First-principles data

We ran HSE06@PBE on NaO (Immm) and found that its computed smallest direct gap is 4.083 eV. When SiO2 (P6522) (-0.75% uniaxial strain along [0001]) is calculated with non-SCC DFTB (tight binding), the volume is 17.2 Å³ per atom. In experiments on unstrained SiO2 (P3221), the volume is 12.58 Å³/atom (298 K, diffraction). When a nanosheet of WSe2 is calculated with rSCAN (remark: without LO-TO splitting), the top optical phonon is 309 cm⁻¹. We ran SevenNet-l3i5 (machine-learned potential) on AuZn3SbO6 (R-3c) and found that its energy of formation is -0.98 eV per atom. When GeSiO4 (P21) is calculated with PET-OMat-S (machine-learned potential), the volume is 15.4 Å³ per atom. We ran MACE-MPA-0 (machine-learned potential) on Tl2LiScF6 (Fm-3m) (P = 6 GPa) and found that its bulk modulus is 66 GPa. When a nanosheet of In3SbSe6 is calculated with HSE03, the computed smallest direct gap is 1.526 eV. We ran DFT (r2SCAN) on SnSi5Ge6 (C2) (remark: doubtful) and found that its mean electronic relative permittivity is 14.01 and its long-wavelength refractive index (mean over directions) is 3.742. We ran DFT (PBEsol) on SiGe (I-4m2) (in the SiSn lattice) and found that its density of states within about 0.2 eV of the Fermi level is 0.461 states/eV per atom and its mean Fermi velocity is 11.66 10⁵ m/s. When AgCrSSe (R3m) (+1% [0001] uniaxial strain) is calculated with LDA+U, the largest spin moment on one atom is 3.222 μB. When HfZr3O8 (Pmm2) is calculated with DFT (PBE), the volume is 11.5 Å³ per atom. When GaSc5N6 (P-6m2) is calculated with DFT (r2SCAN), the volume is 13.1 Å³ per atom. We ran DFT (LDA) on Ni3Sn4 (C2/m) (remark: doubtful: it includes the strain energy of another functional's geometry) and found that its energy of formation is -0.30 eV per atom. Measurements on it find a formation enthalpy of -168 kJ/mol. We ran PET-MAD-S 1.6 (machine-learned potential) on B19′ NiTi ((010) biaxial strain, ε = -4.5%) and found that its volume is 13.1 Å³ per atom. Experimentally, unstrained NiTi (P21/m) has a volume of 13.70 Å³/atom (diffraction). When a sheet of GeTiO3 is calculated with r2SCAN+rVV10, the ionization potential is 6.09 eV. When Sr3Zr3Co2Ni2 (Cm) ((100) biaxial strain, ε = +0.5%) is calculated with DFT (PBEsol), the longest distance from Sr to its first shell of neighbours is 3.257 Å and the strain normal to the (100) plane is -0.313 %. When tetragonal WO3 (P4/ncc) is calculated with revTPSS (remark: doubtful), the mean electron mass is 0.25 electron masses. Measurements on WO3 (P21/c) find an electron mass of 0.9 m_e (298 K, approximate value). We ran DFT (r2SCAN) on W2MoTi3Si3 (I4mm) and found that its energy of formation is -0.22 eV per atom. When Si2GeSn (P3m1) (-2% biaxial strain in the (0001) plane) is calculated with DFT (PBE) (remark: without LO-TO splitting), the top optical phonon is 376 cm⁻¹. When MgSnO2I2 (Pmm2) is calculated with SevenNet-0 (machine-learned potential) (remark: doubtful: it includes the strain energy of another functional's geometry), the energy of formation is -1.41 eV per atom. When Ga5PSb4 (P4/mmm) (P = 4.5 GPa) is calculated with DFT (r2SCAN) (remark: doubtful), the lattice constant c is 16.31 Å. We ran r2SCAN+SOC on VW3 (Cmmm) and found that its density of states within about 0.2 eV of the Fermi level is 0.446 states/eV per atom and its mean Fermi velocity is 5.738 10⁵ m/s. We ran MACE-MPA-0 (machine-learned potential) on Ge3Si3N8 (C2) (+1.6% [001] uniaxial strain) and found that its energy relative to the unstrained cell is 1.672 meV/atom and its uniaxial stress, positive in tension is 3.137 GPa. When TiNbW2Co8 (P3m1) ((11-20) biaxial strain, ε = +1.5%) is calculated with DFT (PBEsol), the density of states within about 0.4 eV of the Fermi level is 1.509 states/eV per atom, the spin polarisation near the Fermi level is -3.35 %, the largest spin moment on one atom is 0.413 μB, the energy relative to the unstrained cell is 7.736 meV/atom and the mean in-plane stress, positive in tension is 7.095 GPa.